1. orthorhombic Sn3HgCs2S8 [P2_12_12_1, #19]: revPBE (remark: it relaxed far from the starting structure) E_f -0.60 eV/atom
2. corundum-type Mg4Ta2O9 [P-3c1]: r2SCAN+D3 E_f -3.13 eV/atom
3. orthorhombic CsScSe2O6 [Pnma, #62]: r2SCAN+rVV10 E_f -1.94 eV/atom
4. vulcanite copper monotelluride: OFR2 E_f -0.06 eV/atom [experiment: formation enthalpy = -23.19 kJ/mol (powder, 298 K, high-speed emf)]
5. hexagonal PbFe12O19 (lead hexaferrite) [P6_3/mmc, #194]: BLYP E_f -1.36 eV/atom
6. orthorhombic gadolinium scandate: PBE+D3 E_f -3.59 eV/atom
7. skutterudite iridium triantimonide: revPBE+D3 E_f -0.30 eV/atom [experiment: formation enthalpy = -182 kJ/mol (powder, high-temperature direct synthesis calorimetry)]
8. L12 Rh3Th: r2SCAN0 E_f -0.97 eV/atom [experiment: formation enthalpy = -321.7 kJ/mol (cubic, 298 K)]
9. rocksalt lanthanum monoselenide: LAK E_f -2.10 eV/atom [experiment: formation enthalpy = -405 kJ/mol (cubic, 298 K)]
10. β-Ge3N4 [P63/m]: r2SCAN E_f -0.11 eV/atom [experiment: Ge3N4 (phase not stated): formation enthalpy = -15.1 kcal/mol (298 K)]
11. monoclinic Cu3KS2 [C2/m, #12]: PBE E_f -0.47 eV/atom
12. hexagonal Sn5Ba [P6/mmm, #191]: SCAN E_f -0.34 eV/atom